Calculated properties

CaAgI₂Br in #5
functional: HSE06
ΔEf: -1.33 eV/atom

MnSnS₄ in #10, +4.5% shear strain between [010] and [001]
functional: r2SCAN+rVV10
density of states within about 0.2 eV of the Fermi energy: 0.045 states/eV per atom
spin polarization near the Fermi level: 34.44 %
largest local spin magnetic moment μ_spin: 3.201 Bohr magnetons
energy relative to the unstrained structure: 6.834 meV atom⁻¹
shear stress σs: 2.353 GPa

K₃AgZn₂Se₄ in #8
functional: BLYP
remark: doubtful: it includes the strain energy of another functional's geometry
ΔEf: -0.87 eV/atom

Pb₄Zr₃O₁₀ in #139
functional: PBEsol
average volume per atom: 14.7 Å3/atom

Rb2PdC2 in P-3m1, on the lattice of K2PdC2
functional: HSE06
theoretical Eg^dir: 2.620 eV
lab value: unstrained Rb2PdC2 (P-3m1): smallest direct gap 2.77 eV (powder, diffuse reflectance)

Ir₃Si₂Al in #123
functional: HSE06
remark: without LO-TO splitting
ω_max(Γ): 456 cm-1

B₅PAsSb₃ in #160, +1.5% biaxial strain in the (10-10) plane, other dimensions held
functional: B3LYP
theoretical bandgap energy: 1.70 eV

InGa3PBi3 in Amm2
functional: r2SCAN
average volume per atom: 30.4 Å3/atom

TaAu in #67
functional: r2SCAN
density: 17.83 g/cm³
⟨dNN⟩: 2.835 Å
lattice parameter along the a axis: 3.826 Å
length of lattice vector b: 4.246 Å
cell parameter along the c axis: 8.666 Å
mean distance d_avg of the 12 nearest atoms from the Ta site: 2.922 Å

ordered MgS₀.₆Se₀.₂Te₀.₂ in #44, +4.5% shear strain between [100] and [010]
functional: HSE06
theoretical bandgap energy: 2.53 eV

MgYNO in #26
functional: MACE-MPA-0 (machine-learned potential)
lowest zone-center optical phonon frequency (negative if imaginary): 89.42 cm-1

YZrNi₄Al₂ in #187
functional: HSE06
lowest zone-center optical phonon frequency (negative if imaginary): 99.66 cm-1